CHGNet 0.3.0 (machine-learned potential) gives dimolybdenum nitride (I4₁/amd, no. 141) (-2.4% biaxial strain in the (001) plane) an atomic volume of 12.2 Å³ per atom. Measurements on unstrained Mo2N (I41/amd) find a volume of 11.76 Å³/atom (diffraction).

HSE06@PBE predicts that ordered Sn₀.₂₅Ge₀.₅Si₀.₂₅O₂ (C2, no. 5) (+1.5% biaxial strain in the (100) plane) has a calculated electronic band gap of 4.76 eV.

PBEsol predicts that ordered Al₀.₅In₀.₅GaO₃ (P3̄m1, no. 164) (-1% biaxial strain in the (0001) plane) has a calculated minimum vertical band gap of 2.300 eV.

LDA predicts that orthorhombic ferrous disulfide (+3% biaxial strain in the (001) plane) has an atomic volume of 13.3 Å³ per atom. Measurements on unstrained FeS2 (Pnnm) find a volume of 13.61 Å³/atom (diffraction).

PBEsol predicts that bismuth iron oxide (R3c, no. 161) (no spin) has an average DOS within approximately ±0.2 eV of the Fermi level of 1.064 states/eV per atom.

HSE06@PBE gives InGaAlN₃ (Cm, no. 8) (+1.2% biaxial strain in the (010) plane) a calculated minimum vertical band gap of 2.062 eV.

r2SCAN gives Sc₂GeSiO₇ (Cm, no. 8) an effective mass of electrons of 2.16 mₑ.

HSE06 predicts that ordered Sn₀.₅Ge₀.₅O₂ (F4̄3m, no. 216) has a calculated minimum vertical band gap of 3.627 eV.

PBEsol predicts that Al₄GeO₈ (C2/m, no. 12) has an effective mass of electrons of 0.41 mₑ.

optB88-vdW predicts that ordered Hf₀.₂₅Zr₀.₅Ti₀.₂₅N (Cccm, no. 66) has an average DOS within approximately ±0.4 eV of the Fermi level of 0.362 states/eV per atom.

r2SCAN predicts that CuAu-ordered In₀.₅Ga₀.₅Sb (P4̄m2, no. 115) (+5.4% shear strain between [100] and [001]) has an energy relative to the unstrained structure of 9.482 meV atom⁻¹ and a τ of 1.810 GPa.

PBEsol predicts that GeSi₅ (P2/m, no. 10) (at 2 GPa) (remark: without LO-TO splitting) has a top zone-centre optical mode of 513 1/cm.

revPBE predicts that beta-quartz silicon(IV) oxide has a calculated minimum vertical band gap of 6.235 eV. As measured, SiO2 (P42/mnm) has an optical gap of 8.75 eV (single crystal, 290 K, optical absorption threshold).

r2SCAN predicts that LaBiAl2O6 (R32) (+1% biaxial strain in the (0001) plane) has a unit-cell edge length a of 5.419 Å, a unit-cell edge length c of 12.98 Å, a crystal density of 7.510 g/cm^3, an average nearest-neighbour interatomic distance of 2.024 Å, a shortest Bi–X distance (X in the first shell) of 2.415 Å and a d_max from Bi to its first coordination shell of 2.415 Å.

r2SCAN predicts that ordered HgS₀.₅Se₀.₅ (P4̄m2, no. 115) (-0.5% uniaxial strain along [001]) (remark: without LO-TO splitting) has a top zone-centre optical mode of 223 1/cm.

r2SCAN+rVV10 predicts that H2TaNbO6 (R-3) has a formation energy of -2.16 eV per atom.

PBEsol gives SnSi₂ (P3m1, no. 156) a Hill shear modulus of 41.38 GPa, an E_VRH of 103.4 GPa, a stiffness matrix element C11 of 126.0 GPa, a stiffness matrix element C12 of 41.76 GPa, a stiffness matrix element C13 of 34.94 GPa and a stiffness matrix element C33 of 144.4 GPa.

PBEsol gives lonsdaleite elemental silicon an elastic Debye temperature θ_D of 620.4 K. In experiments on Si (Fd-3m), the Debye temperature is 649 K (0 K, from elastic constants).

r2SCAN predicts that CuAu-ordered Ga₀.₅Al₀.₅N has a relative energy E_rel (reference: Cm structure) of 10.18 meV atom⁻¹.

PBE gives Ba₂CuTeO₆ (I4/mmm, no. 139) an average DOS within approximately ±0.2 eV of the Fermi level of 0.029 states/eV per atom, a spin polarization near the Fermi level of -50.35 % and a largest local magnetic moment (spin contribution) of 0.706 Bohr magnetons.

PBEsol gives a two-dimensional (2D) nanosheet of hafnium(IV) selenide (+2.4% uniaxial strain in its plane, at right angles to a shortest lattice vector, other dimensions held) an energy relative to the unstrained structure of 4.825 meV atom⁻¹ and a uniaxial stress (tension positive) of 1.659 N/m.

LDA gives ordered GaP₀.₅Sb₀.₅ (Cm, no. 8) (on the lattice of In2PSb) an average DOS within approximately ±0.2 eV of the Fermi level of 0.359 states/eV per atom.

PET-OMAD-S (machine-learned potential) gives HfMoN (I4̄m2, no. 119) a compression modulus of 217 GPa.

PBEsol gives Fe₅Co₆Pt₂Ni (P4mm, no. 99) a net magnetic moment μ of 1.82 Bohr magnetons per atom.